Compound, Symmetry, System, Theory, Remark, Result, expt.
rhombohedral Si6H12N3OP, R3m, -, r2SCAN+rVV10, -, energy of formation -0.3 eV/atom, -
beta-uranium disilicide, P6/mmm, -, hybrid DFT (HSE06), doubtful, volume 18 Å³/atom, volume = 20.08 Å³/atom (diffraction)
rhombohedral InAlTe3, R3m, -, PET-OMat-S+D3(BJ) (machine-learned potential), without LO-TO splitting, top optical phonon 281 cm-1, -
Pb5Si4C3, Pm, at 0.5 GPa, mTASK, -, theoretical band gap 0.0 eV, -
tetragonal ordered Cs0.5Rb0.5CaBi, P4mm, -, DFT (r2SCAN), -, mean electron mass 0.19 m_e, -
tetragonal MgBa2S2Br2, I4/mmm, ε_biax = +1.2% in the (001) plane, hybrid DFT (HSE06), -, lattice constant a 5.022 Å; lattice constant c 16.54 Å; density 4.164 g/cm³; mean distance to the nearest neighbour 2.835 Å; shortest distance from Mg to its first shell of neighbours 2.511 Å; longest distance from Mg to its first shell of neighbours 2.511 Å, -
hexagonal Zr5Ge3, P63/mcm, -, DFT (r2SCAN), -, volume 20 Å³/atom, -
tetragonal Ga2Co4FeMn, P4/mmm, -, MACE-MPA-0 (machine-learned potential), -, shear modulus (Hill average) 92.07 GPa; Young's modulus (Hill average) 238.2 GPa; elastic constant C11 355.1 GPa; elastic constant C12 57.67 GPa; elastic constant C13 163.2 GPa; elastic constant C33 251.4 GPa, -
rhombohedral SnSi2C2, R3m, -, r2SCAN+rVV10, -, lattice constant a 3.182 Å; lattice constant c 49.54 Å; density 4.562 g/cm³; mean distance to the nearest neighbour 1.944 Å, -
hexagonal K4Na2PBi, P-6m2, -, DFT-PBEsol, -, shear modulus (Hill average) 9.37 GPa; Young's modulus (Hill average) 23.50 GPa; elastic constant C11 30.70 GPa; elastic constant C12 12.31 GPa; elastic constant C13 7.25 GPa; elastic constant C33 29.36 GPa, -
MnNi7, Fm-3m, at 4 GPa, hybrid DFT (HSE06), -, net moment 1.2 μB/atom, -
cubic GaIr2Fe, Fm-3m, at a pressure of 6 GPa, optB86b-vdW+SOC, -, net moment 1.0 μB/atom, -
In2AsBi, I-42d, -, DFT (LDA), doubtful: it includes the strain energy of another functional's geometry, energy of formation -0.1 eV/atom, -
hexagonal ordered BBr1.5I1.5, P-6, at a pressure of 1 GPa, G0W0+BSE, -, binding energy of the lowest direct exciton 1.693 eV; energy of the lowest bright exciton 3.966 eV; refractive index at 589 nm with excitons 1.960, -
rhombohedral Bi2CaHg2Na2, R-3m, -, DFT (r2SCAN), -, lattice constant a 5.227 Å; lattice constant c 26.66 Å; density 7.150 g/cm³; mean distance to the nearest neighbour 3.195 Å; shortest distance from Bi to its first shell of neighbours 3.104 Å; longest distance from Bi to its first shell of neighbours 3.650 Å, -
monoclinic ordered Hf0.5Zr0.25Ti0.25O2, C2/m, ε_biax = +0.5% in the (001) plane, GAM, doubtful, mean electron mass 1.25 m_e, -
Sc4CoAu2Ga, R-3m, -, SG4, -, density of states within about 0.2 eV of the Fermi level 0.673 states/eV per atom, -
anti-CdI2-type Ti2O, P-3m1, +6.75% shear strain between [0001] and [1-100], hybrid DFT (HSE06), -, density of states within about 0.2 eV of the Fermi level 0.240 states/eV per atom; mean Fermi velocity 5.705 10⁵ m/s, -
rhombohedral FeMgF6, R-3, -, DFT-PBEsol, -, volume 12 Å³/atom, -
hexagonal Zr2WS4Se2, P-6m2, -, rev-vdW-DF2, -, theoretical band gap 0.0 eV, -
tetragonal BiPd6Te2, I4mm, -, DFT (LDA), -, density of states within about 0.2 eV of the Fermi level 0.617 states/eV per atom, -
RuNi3Al4, P4/mmm, -, rev-vdW-DF2, -, volume 12 Å³/atom, -
TaNbInC, P-3m1, -, MACE-MPA-0 (machine-learned potential), -, bulk modulus 168 GPa, -
Mg5Hg3, Cmmm, -, DFT (r2SCAN), -, energy of formation -0.2 eV/atom, "Mg5Hg3 (P63/mcm): formation enthalpy = -217 kJ/mol, or -0.281 eV/atom (298 K, Knudsen effusion mass spectrometry)"